Simulation summary

TiSn2S2TeSe3 [Cm]
functional: rev-vdW-DF2
formation enthalpy: -0.57 eV atom⁻¹

trigonal Sn2NbS3Se3 [P3m1], substitutional Cl on the Se site (site 1 of 3), 1 out of 12
functional: rVV10
remark: doubtful: the average over energy may be far from the value at the Fermi level itself, and can even change the other way
DOS within ~0.4 eV of E_F: 0.260 states/eV per atom

tetragonal Ni2RhTa [P4/mmm]
functional: PET-OMat-S (machine-learned potential)
elastic stiffness constant C44: 130.3 GPa
polycrystalline Poisson's ratio ν (Hill average): 0.306
aggregate compressional wave velocity V_P: 5.319 km/s
polycrystalline transverse sound velocity: 2.809 km/s
θ_D^el: 395.6 K

Zn2Ge2PAs3 [C2], Bi substituting for Ge, 1 in 8
functional: r2SCAN
calculated E_gap (HOMO-LUMO): 0.000 eV

monoclinic V2CoSe4 [C2/m]
functional: BEEF-vdW
remark: doubtful: the average over energy may be far from the value at the Fermi level itself, and can even change the other way
DOS within ~0.4 eV of E_F: 0.789 states/eV per atom

Zn2MgP2, (11-20) slab, roughly 8 angstroms thick, using the ordered phase's crystallographic axes
functional: HISS+SOC
ionisation energy: 5.18 eV

orthorhombic Ag2TeS [Cmc2_1]
functional: r²SCAN+D4
DOS within ~0.4 eV of E_F: 0.110 states/eV per atom

(11-20) rhombohedral Ni3Pt surface [R-3m], 6.5 Å slab
functional: MACE-MPA-0 (machine-learned potential)
surface energy γ: 2.28 J/m²

Ti3IrCo2 [P4/mmm]
functional: PBEsol
net magnetic moment μ: 0.24 Bohr magnetons per atom

Ta2GaC MAX phase [P63/mmc]
functional: PBEsol
DOS within ~0.4 eV of E_F: 0.346 states/eV per atom

monoclinic SnKFI2 [P2_1/m], two-dimensional structure, N = 2 layers
functional: r²SCAN+rVV10
remark: doubtful
CBM effective mass: 0.55 m_e

SrPt2In2 [C2/m], (010) surface, 8.8 Å film
functional: PBEsol
surface energy γ: 1.02 J/m²

B1 HfN
functional: r2SCAN
DOS within ~0.4 eV of E_F: 0.301 states/eV per atom
G_H: 164.9 GPa
Young's modulus (Voigt–Reuss–Hill average): 414.4 GPa
elastic stiffness constant C11: 609.4 GPa
elastic stiffness constant C12: 120.5 GPa
elastic stiffness constant C44: 126.1 GPa
experiment: shear modulus 174 GPa (rock salt), Young's modulus 420 GPa (ceramic, 298 K, stoichiometric, porosity unknown), C11 679 GPa (295 K, neutron scattering), C12 119 GPa (rock salt), C44 150 GPa (rock salt)

orthorhombic Ag3YLa2Mg3 [Amm2]
functional: PBEsol
formation enthalpy: -0.26 eV atom⁻¹

rhombohedral Co8ZrSc3 [R3m], substitutional Cd on the Sc site (next to 12 Co, 1 Sc and 3 Zr), 1 out of 9
functional: r2SCAN
DOS within ~0.4 eV of E_F: 0.864 states/eV per atom
spin polarization P close to the Fermi level: -44.23 %
total magnetic moment per cell: 27.05 μB
largest local magnetic moment (spin contribution): 1.604 μB

tetragonal Ni4La2GeSb3 [P-4m2], substitutional As on the Sb site (4-fold site), 1 out of 12
functional: PBEsol
DOS within ~0.4 eV of E_F: 0.533 states/eV per atom

cubic Nb4BaLi3O12 [Im-3]
functional: mBEEF
DOS within ~0.4 eV of E_F: 0.143 states/eV per atom

(010) monoclinic Al3Ni7 surface [C2/m], 7.3 Å slab
functional: r2SCAN
calculated band gap: 0.00 eV

Heusler-type Mn3Si, substitutional Ir on the Mn site (next to 8 Mn), dopant: Ir, 8.33%
functional: PBEsol+DMFT
maximum dynamically screened moment of a d shell in the paramagnetic state: 2.275 μB
maximum equal-time d-shell moment: 2.730 μB

tetragonal CaGeN [P4/nmm], neutral missing Ca atom, 24 atoms per supercell, pure elements as reference
functional: PET-OMAD-S (machine-learned potential)
E_form: 4.00 eV

orthorhombic Cr3Mo5N8 [Pmm2], neutral missing Mo atom (site 4 of 4), supercell of 32 atoms
functional: r2SCAN
mean outward NN displacement Δr around the defect: 0.015 angstrom
largest displacement of a host atom: 0.291 angstrom

(001) rock salt KBr surface, 9.8 Å slab
functional: HSE06
average nearest-neighbor distance: 3.310 angstrom
slab thickness between the outermost nuclei: 6.691 angstrom
minimum distance between any two atoms: 3.287 angstrom

(010) orthorhombic Co2TaB4 surface [Immm], 7.8 Å slab
functional: PBEsol
work function Φ: 5.09 eV

orthorhombic NbAgRb2S4 [Fddd]
functional: HSE06
calculated direct band gap: 3.167 eV